GLLB-SC run on LiAlO2 (lithium aluminum oxide) (P6_3/mmc), at a pressure of 4 GPa finished: conduction-band effective mass = 0.57 mₑ
PET-OMAD-S (machine-learned potential) run on Ba2AgPd3Al4 (P-4m2) finished: minimum optical phonon frequency ω_min at the Γ point (imaginary modes negative) = 58.04 cm⁻¹
HSE06+BSE run on HfLiNaF6 (P312) finished: electron–hole binding energy of the lowest direct excitonic state = 3.578 eV, lowest dipole-allowed exciton energy = 7.188 eV, index of refraction at 589 nm (excitons included) = 1.543
DFT-PBEsol run on GaAl3BP5 (R3m) finished: hole effective mass (harmonic mean over directions) = 0.299 mₑ
MACE-MPA-0 (machine-learned potential) run on La4O3 (I4/mmm) (remark: without LO-TO splitting) finished: ω_max(Γ) = 293 cm⁻¹
PET-OMat-S (machine-learned potential) run on AlW2VC2 (P6_3/mmc) finished: VRH shear modulus G = 122.8 GPa, VRH-averaged elastic modulus E = 315.1 GPa, c11 = 409.6 GPa, c12 = 152.8 GPa, c13 = 170.6 GPa, c33 = 369.9 GPa
hybrid DFT (HSE06) run on ZrFePd2 (I4/mmm) finished: minimum optical phonon frequency ω_min at the Γ point (imaginary modes negative) = 120.8 cm⁻¹
r2SCAN+rVV10 run on WSnSeS3, sheet (remark: doubtful) finished: vacuum work function = 5.6 eV
MACE-MPA-0 (machine-learned potential) run on Mg3SSeTe (Imm2) finished: formation energy from the elements = -1.2 eV/atom
r2SCAN+D3(BJ) run on AsS2 (P-3m1) finished: density of states within about 0.2 eV of the Fermi energy = 0.432 states/eV per atom, mean carrier speed at the Fermi energy = 5.066 10⁵ m/s, ΔE (vs. C2/m phase) = 86.45 meV per atom
hybrid DFT (HSE06) run on VPtGa (P63/mmc) (remark: not the ground state; doubtful; without LO-TO splitting) finished: ω_max(Γ) = 251 cm⁻¹
MACE-MPA-0 (machine-learned potential) run on GaZn2Au8 (C2/m) finished: cell volume per atom = 17 Å³ per atom
hybrid DFT (HSE06) run on Mn4TaNbO9 (P3c1) finished: net spin moment = 1.3 μB per atom
DFT-PBEsol run on U2KTe6 (Immm) finished: cell volume per atom = 32 Å³ per atom
hybrid DFT (HSE06) run on Ba2IrRhBi2F2 (P-4m2) finished: density of states within about 0.2 eV of the Fermi energy = 0.332 states/eV per atom
EV93 run on NpI3 (neptunium triiodide), ultrathin sheet finished: net spin moment = 1.0 μB per atom
DFT (LDA) run on Mg2La2Sb2As (I4/mmm) finished: theoretical band gap Eg = 0.0 eV
r2SCAN+rVV10+SOC run on Cd8Ge (I4/mmm) finished: cell volume per atom = 21 Å³ per atom
r2SCAN+SOC run on hexagonal strontium nickelate, +2.4% isotropic strain within the (11-20) plane finished: strain energy = 10.21 meV per atom, mean in-plane stress (negative in compression) = 5.516 GPa
hybrid DFT (HSE06) run on Mg2HfIn (P4/mmm) finished: theoretical band gap Eg = 0.0 eV
r2SCAN+D4 run on Li6UO6 (hexalithium uranate) (R-3m), +3% isotropic strain within the (0001) plane (remark: doubtful) finished: hole effective mass (harmonic mean over directions) = 2.511 mₑ
DFT-PBEsol run on InSiTe3, ultrathin sheet, isotropic in-plane strain of +3% finished: VBM depth below vacuum = 5.4 eV
DFT (r2SCAN) run on ZrPd3 (Pm-3m) finished: theoretical density = 10.64 g/cm3, nearest-neighbor distance averaged over all atoms = 2.830 angstrom, unit-cell parameter a = 4.002 angstrom, average of the 12 shortest interatomic distances from the Zr site = 2.830 angstrom
MACE-MPA-0 (machine-learned potential) run on Al2YLaO6 (P-3m1) (remark: without LO-TO splitting) finished: ω_max(Γ) = 840 cm⁻¹
optB88-vdW run on Pt2Si3 (P-4c2) (remark: doubtful: it includes the strain energy of another functional's geometry) finished: formation energy from the elements = -0.1 eV/atom
DFT (r2SCAN) run on Magnéli phase V9O17, +1.5% isotropic strain within the (001) plane finished: cell volume per atom = 10 Å³ per atom [experiment: unstrained V9O17 (P-1): volume 9.96 Å³/atom (diffraction)]
DFT (r2SCAN) run on Pt6CoCr (P4mm), +2% isotropic strain within the (001) plane (remark: doubtful) finished: lattice parameter c = 7.595 angstrom
DFT (LDA) run on TiHf2Se6 (C2/m) (remark: doubtful: it includes the strain energy of another functional's geometry) finished: formation energy from the elements = -1.3 eV/atom
Stillinger-Weber (force field) run on Zn8S6TeSe (Pm) finished: minimum optical phonon frequency ω_min at the Γ point (imaginary modes negative) = 57.09 cm⁻¹
PET-OMat-S (machine-learned potential) run on Ta7Ge (Pm-3), at the lattice parameters of V7Ge finished: incompressibility = 560 GPa
DFT-PBEsol run on CsAuHgSe2 (Cmme) finished: total (electronic + ionic) dielectric constant = 14
DFT-PBEsol run on InAuZr (P-42m) finished: cell volume per atom = 23 Å³ per atom